## FrCoF$_3$ [P6$_3$/mmc, No. 194]
DFT (r2SCAN) results
lattice constant a: 6.369 Å
lattice constant c: 5.348 Å

## Hf3Ta4C7 [P-1], Zr substituting for Hf (site 2 of 2), 1 in 6
DFT (r2SCAN) results
lattice constant a: 3.205 Å
lattice constant b: 5.561 Å
lattice constant c: 9.615 Å
mean distance from the doped site to its 6 nearest neighbours: 2.317 Å
change in volume per atom: 0.319 %

## Ti6AuGa5 [Immm], Ta substituting for Ti (next to 2 Au, 6 Ga and 4 Ti), 1 in 18
DFT (r2SCAN) results
lattice constant a: 3.969 Å
lattice constant b: 7.969 Å
lattice constant c: 11.89 Å
mean distance from the doped site to its 12 nearest neighbours: 2.820 Å
change in volume per atom: 0.209 %

## CaMgP [I4/mmm, No. 139]
DFT (r2SCAN) results
lattice constant a: 4.128 Å
lattice constant c: 14.95 Å

## CaLa$_2$SnN [P2/m, No. 10], P$_\text{N}$ defect, site fraction 1/6
DFT (r2SCAN) results
lattice constant a: 5.001 Å
lattice constant b: 5.182 Å
lattice constant c: 5.179 Å
mean distance from the doped site to its 6 nearest neighbours: 2.739 Å
change in volume per atom: 4.519 %

## triclinic CaGe$_2$O$_5$, Mn$_\text{Ge}$ defect (site 3 of 3), site fraction 1/8
hybrid DFT (HSE06) results
lattice constant a: 5.393 Å
lattice constant b: 5.598 Å
lattice constant c: 6.874 Å
mean distance from the doped site to its 4 nearest neighbours: 1.762 Å
change in volume per atom: -0.526 %

## cadmium fluoride [P4$_2$/mnm, No. 136]
hybrid DFT (HSE06) results
lattice constant a: 5.143 Å
lattice constant c: 3.519 Å
density: 5.368 g/cm³
mean distance to the nearest neighbour: 2.231 Å
shortest distance between two atoms: 2.231 Å
expt.: CdF2 (Fm-3m): density = 6.3 g/cm³ (298 K)

## CaMg2Ir [Cmcm], In substituting for Mg, 1 in 16
DFT (r2SCAN) results
lattice constant a: 4.250 Å
lattice constant b: 10.36 Å
lattice constant c: 8.017 Å
mean distance from the doped site to its 12 nearest neighbours: 3.143 Å
change in volume per atom: 0.150 %

## FeIr$_6$Pt [P4/mmm, No. 123], Co$_\text{Ir}$ defect (next to 2 Fe, 8 Ir and 2 Pt), site fraction 1/24
DFT (r2SCAN) results
lattice constant a: 3.834 Å
lattice constant c: 7.655 Å
mean distance from the doped site to its 12 nearest neighbours: 2.693 Å
change in volume per atom: -0.522 %

## α-SnO [P4/nmm]
r2SCAN+rVV10 results
lattice constant a: 3.793 Å
lattice constant c: 4.762 Å
expt.: a = 3.802, c = 4.836 Å (litharge type (B10), 299 K)

## hexagonal K3Bi [P63/mmc], S substituting for Bi, 1 in 6
DFT (r2SCAN) results
lattice constant a: 6.140 Å
lattice constant c: 10.91 Å
mean distance from the doped site to its 11 nearest neighbours: 3.829 Å
change in volume per atom: -1.421 %

## ytterbium(II) bromide [Pbca, No. 61]
hybrid DFT (HSE06) results
remark: doubtful: two programs disagree under PBEsol
lattice constant a: 7.164 Å
lattice constant b: 14.01 Å
lattice constant c: 7.387 Å
expt.: a = 7.087 Å (powder X-ray diffraction, on the paper's own axes)

## cubic double perovskite strontium aluminum tantalate, Pt$_\text{Ta}$ defect, site fraction 1/4
DFT (r2SCAN) results
lattice constant a: 7.781 Å
mean distance from the doped site to its 6 nearest neighbours: 1.979 Å
change in volume per atom: -0.487 %

## Cr$_3$Ni$_{12}$Zn [P4/mmm, No. 123], Pd$_\text{Ni}$ defect (site 1 of 5), x_Pd = 8.33%
DFT (r2SCAN) results
lattice constant a: 3.567 Å
lattice constant c: 14.18 Å
mean distance from the doped site to its 12 nearest neighbours: 2.582 Å
change in volume per atom: 3.034 %

## Ti$_5$Ga$_2$N$_3$ [R$\bar{3}$m, No. 166], Hf$_\text{Ti}$ defect (site 1 of 3), x_Hf = 20%
DFT (r2SCAN) results
lattice constant a: 3.045 Å
lattice constant c: 47.57 Å
mean distance from the doped site to its 6 nearest neighbours: 2.218 Å
change in volume per atom: 4.355 %

## AlB2-type scandium diboride, Ba$_\text{Sc}$ defect, site fraction 1/8
DFT (r2SCAN) results
lattice constant a: 3.179 Å
lattice constant c: 3.709 Å
mean distance from the doped site to its 12 nearest neighbours: 2.750 Å
change in volume per atom: 7.636 %